Simulation summary

| Crystal | Symmetry | Case | Method | Remark | Result | lab value |
|---|---|---|---|---|---|---|
| CsAuO₂ | Cmcm, #63 | - | GGA-PBE | - | cell volume per atom 26 A^3/atom | - |
| VPS₄ | C2/m, #12 | - | r2SCAN linear response | - | θCW (linear response) -91 K | - |
| Ti₂CAs | P6₃/mmc, #194 | - | r²SCAN | - | formation energy -1.0 eV atom⁻¹ | - |
| V₇Ni₂Sb₈ | Cm, #8 | - | r²SCAN | - | formation energy -0.2 eV atom⁻¹ | - |
| ZrSe3 | P21/m | - | GGA-PBE | - | calculated band gap 0.4 eV | optical gap = 1.2 eV (ZrSe3 type, optical absorption) |
| Rb₂AgIrF₆ | Fm3̄m, #225 | - | r²SCAN | - | energy above the convex hull of competing phases 47 meV per atom | - |
| LiLaGe | P63mc | - | GGA-PBE | - | ρ_calc 5.13 g cm⁻³; energy above the convex hull of competing phases 17 meV per atom; cohesive energy Ec 3.86 eV atom⁻¹; electronic density of states at the Fermi level N(EF) 0.09 per eV per atom | - |
| Gd₄Mg₃Ag₉ | Pm3̄m, #221 | - | GGA-PBE | - | maximum on-site magnetic moment 7.05 μB; saturation magnetisation μ_0M_s 0.51 T; absolute spin polarisation at the Fermi level 2 %; energy gain of the FM state over the most stable alternative spin configuration -6 meV per magnetic atom | - |
| Ru₂IrO₆ | P4₂/mnm, #136 | - | GGA-PBE | - | cell volume per atom 11 A^3/atom | - |
| BiCdO₂I | Cmcm, #63 | - | HSE | - | calculated band gap 2.5 eV | BiCdO2I (alloy, I4/mmm): band gap = 2.52 eV (nanostructure, optical absorption edge) |
| TiBr2Cl | Cmcm | - | r2SCAN+U+rVV10 | the magnetic order is undecided | maximum on-site magnetic moment 0.86 μB; saturation magnetisation μ_0M_s 0.10 T; energy gain of the FM state over the most stable alternative spin configuration 0.0 meV per magnetic atom | - |
| Rb₂FeI₄ | P2₁, #4 | - | r²SCAN | - | ρ_calc 3.85 g cm⁻³; cohesive energy Ec 2.75 eV atom⁻¹ | - |
| CaRu₄B₄ | P4₂/n, #86 | - | r²SCAN | - | magnetic moment 0.0 Bohr magnetons per atom | - |
| Co₈H | Fm3̄m, #225 | transition: Curie | PBE force theorem | - | Curie–Weiss temperature from the magnetic force theorem 1494 K; magnon bandwidth from the magnetic force theorem 704 meV; Dsw (magnetic force theorem) 629 meV Å² | - |
| LaBi₂O₄Cl | C2/c, #15 | - | GGA-PBE | - | magnetic moment 0.0 Bohr magnetons per atom | - |
| K₂NaSb | F4̄3m, #216 | - | r2SCAN+rVV10 | - | magnetic moment 0.0 Bohr magnetons per atom | - |
| Li₂CaTa₂O₇ | I4/mmm, #139 | - | HSE | - | calculated band gap 3.7 eV | - |
| LiYCl₂ | P6₃/mmc, #194 | non-spin-polarized | r²SCAN | - | formation energy -1.8 eV atom⁻¹ | - |
| TiNi₂Zn | Fm3̄m, #225 | - | r²SCAN | - | elastic shear modulus 60 GPa; Young's modulus 162 GPa | - |
| Si₉H | P3̄m1, #164 | - | GGA-PBE | - | magnetic moment 0.0 Bohr magnetons per atom | - |
| O | I4/mmm, #139 | - | r2SCAN+D4 | - | magnetic moment 0.0 Bohr magnetons per atom | - |
| super-tetragonal BiFeO₃ | - | - | r²SCAN | - | ρ_calc 7.88 g cm⁻³; energy above the convex hull of competing phases 16 meV per atom; cohesive energy Ec 4.56 eV atom⁻¹ | BiFeO3 (R3c): density = 8.31 g/cm³ (polycrystal, pycnometer) |
| CuMnFeS₃ | Cm, #8 | - | r²SCAN | - | magnetic moment 0.0 Bohr magnetons per atom | - |
| Na₂Ag₂SnS₄ | Ibam, #72 | - | r2SCAN+rVV10 | - | formation energy -0.6 eV atom⁻¹ | - |
| Li₄NbSe₂Cl₃ | R3m, #160 | - | HSE06+D3 | - | calculated smallest valence-to-conduction band separation at the same k-point 1.82 eV; energy above the convex hull of competing phases 13 meV per atom | - |
| InOOH-type ScO(OH) | - | - | r2SCAN0 | - | magnetic moment 0.0 Bohr magnetons per atom | - |
| MgOsO4 | Cmmm | - | r²SCAN | - | cell volume per atom 11 A^3/atom | - |
| Mn₅As₂Te₂ | P3̄m1, #164 | - | HSE | - | calculated band gap 0.9 eV | - |
| La₂LuCoO₆ | P2₁/c, #14 | - | r²SCAN | - | cell volume per atom 13 A^3/atom | - |
| B2 YAu | Pm-3m | - | r²SCAN | - | elastic shear modulus 35 GPa; Young's modulus 93 GPa | - |
| BaCdOSe | P6₃mc, #186 | - | r2SCAN+rVV10 | - | O-p weight at the VB edge 46 % | - |
| KInSe₂ | R3̄m, #166 | - | r2SCANh | - | cell volume per atom 27 A^3/atom | KInSe2 (C2/c): volume = 31.17 Å³/atom (diffraction) |